{"formula": "NiAs-type aluminum arsenide", "sg": "P63/mmc", "xc": "SCAN", "average volume per atom [Å³/atom]": 18.0, "measured": "AlAs (F-43m): volume = 22.67 Å³/atom (diffraction)"}